Within PBEsol, ZrPbO4 (zirconium lead oxide) (I-4m2) is found to have a formation energy of -2.12 eV per atom.
CrCu3As2 (chromium copper arsenide) (P-4m2) was studied in PBEsol, where its calculated energy gap equals 0.00 eV.
Within HSE06, the La-Au compound LaAu5 (P6/mmm) is found to have a DOS near EF (about ±0.2 eV) of 0.432 states/eV per atom.
Within HSE06, Ca2V2O7 (P-1) (+3% uniaxial strain along [010]) is found to have a calculated energy gap of 4.52 eV. In the lab, unstrained Ca2V2O7 (P-1) shows a band gap of 2.67 eV (powder, UV-visible absorption edge).
stannite Cu2ZnGeS4 (I-42m) (+2.4% uniaxial strain along [001]) was studied in PBEsol, where its lowest optical-branch frequency at the BZ center (negative for an imaginary mode) equals 81.89 1/cm.
Within WC, LaScAs (lanthanum scandium arsenide) (P4/nmm) (fixed SrScAs cell) is found to have a DOS near EF (about ±0.2 eV) of 1.432 states/eV per atom.
the Ta-Ni-Cu compound TaNiCu2 (P4mm) was studied in r2SCAN (remark: without LO-TO splitting), where its top zone-centre optical mode equals 251 1/cm.
Within optB86b-vdW, MgAu2Sn (Pm) is found to have a calculated energy gap of 0.00 eV.
GaAl3N3P (Amm2) was studied in r2SCAN, where its B0 equals 157 GPa.
the Mg-Zn-Ga compound Mg6ZnGa (Pm-3) was studied in HSE06, where its calculated energy gap equals 0.00 eV.
Within HISS, Ga5AlP3Sb3 (P3m1) is found to have a calculated energy gap of 0.30 eV.
Within PBEsol, NaTaO2 (sodium tantalum oxide) (P63/mmc) is found to have a static dielectric constant ε0 of 10.5.